First-principles data

Crystal  Space group  Case  observed  Functional  Cell volume per atom [A^3/atom]
CHf2Se  P63/mmc, no. 194  -  -  GGA-PBEsol  16
B-ditantalum pentoxide  -  -  Ta2O5 (Pmmm): volume = 12.73 Å³/atom (diffraction)  r²SCAN  12
Fe5Pt3  I4/mmm, no. 139  -  -  MACE-MPA-0 (machine-learned potential)  14
Ti6TaAl5  P2/m  -  -  r²SCAN  16
GaPt  R-3m, no. 166  -  -  rev-vdW-DF2  18
Ga2MgN4Sn  Pmm2, no. 25  -  -  DFT-LDA  13
Al5In2N2P5  R3m, no. 160  -  -  r²SCAN  19
AlCSc2Y  P4/mmm, no. 123  -  -  r²SCAN  20
W2MoGe6  C222  -  -  HSE  15
HfFe4Zr  F-43m  -1% uniaxial strain along [001]  -  PET-OMat-S (machine-learned potential)  14
CrB-type manganese monoboride  -  -  MnB (Pnma): volume = 8.58 Å³/atom (diffraction)  PET-OMat-S (machine-learned potential)  8
ZrTiPd2  P4/mmm  -0.5% biaxial strain in the (001) plane  -  r²SCAN  17
zinc blende gallium(III) antimonide  F-43m, no. 216  -  -  PET-OMat-S (machine-learned potential)  30
N3Ta2W  P3, no. 143  under biaxial strain of -1.5% in the (0001) plane  -  r²SCAN  11
AlHS  P-6m2, no. 187  -  -  TM  11
Br3Se  Cm, no. 8  pressure: 3 GPa  -  HSE06+D3  27